Simulation summary

formula & symmetry & case & functional & remark & result & experiment \\
\hline
tetragonal CdTi & P4/nmm & +1% biaxial strain in the (001) plane & PBEsol & - & electrical resistivity at 300 K 23.4 micro-ohm cm & - \\
rock salt SnAs & - & at 4.5 GPa & PBEsol & - & electrical resistivity at 300 K 5.6 micro-ohm cm & SnAs (Fm-3m) at ambient pressure: resistivity 50 μΩ cm (298 K) \\
trigonal Al$_2$YSi$_2$ & P$\bar{3}$m1 & - & PBE+SOC & - & DOS within ~0.2 eV of E$_F$ 0.320 states/eV per atom & - \\
tetragonal Al$_2$NiRh & P4/mmm & - & r2SCAN & - & DOS within ~0.2 eV of E$_F$ 0.402 states/eV per atom; Fermi velocity averaged over the Fermi surface 4.746 10⁵ m/s & - \\
trigonal Al$_3$Ag & P$\bar{3}$m1 & - & PBEsol & - & theoretical density 4.817 g/cm³; mean nearest-neighbour (NN) spacing 2.820 angstrom; lattice parameter along the a axis 2.862 angstrom; length of lattice vector c 9.176 angstrom; average distance from the Al site to its 12 nearest neighbors 2.847 angstrom & - \\
orthorhombic Ti$_3$HfN$_2$ & Amm2 & - & PET-OMat-S (machine-learned potential) & - & lowest ω$_{opt}$(Γ) (< 0 if imaginary) 62.30 1/cm & - \\
hawleyite (CdS) & - & - & PBE & - & volume per atom 26.1 Å3/atom & volume 24.81 Å³/atom (diffraction) \\
D022 Al$_3$V & I4/mmm & - & PBE & - & Fermi velocity averaged over the Fermi surface 2.159 10⁵ m/s & - \\
tetragonal Al$_2$PAs & P$\bar{4}$m2 & +2% biaxial strain in the (001) plane & r2SCAN & doubtful & electron effective mass m* 0.29 mₑ & - \\
tetragonal BPSe$_4$ & I$\bar{4}$ & - & MACE-MPA-0 (machine-learned potential) & - & elastic modulus C$_{44}$ 19.56 GPa; Poisson's ratio (Hill) 0.291; polycrystalline longitudinal sound velocity 3.356 km/s; polycrystalline transverse sound velocity 1.821 km/s; θ$_D$^el 207.3 K & - \\
NaCl & - & -1.5% biaxial strain in the (001) plane & PBEsol & - & lowest ω$_{opt}$(Γ) (< 0 if imaginary) 158.5 1/cm; average κ$_L$ at 300 K 6.221 W m-1 K-1; in-plane (⊥ c) lattice thermal conductivity at 300 K 6.686 W m-1 K-1; c-axis κ$_{lat}$ at 300 K 5.289 W m-1 K-1; orientation-averaged phonon thermal conductivity at 300 K for isotopically pure material 6.334 W m-1 K-1 & unstrained NaCl (Fm-3m): thermal conductivity 0.064 W/(cm K) (273 K, lattice part); unstrained NaCl (rock salt, Fm-3m): thermal conductivity 7 W/(m K) (298 K); unstrained NaCl (rocksalt, Fm-3m): thermal conductivity 6.5 W/(m K) (300 K) \\
tetragonal Mg$_2$LiP$_2$ & I4/mmm & - & r2SCAN+rVV10 & - & DOS within ~0.2 eV of E$_F$ 0.388 states/eV per atom & - \\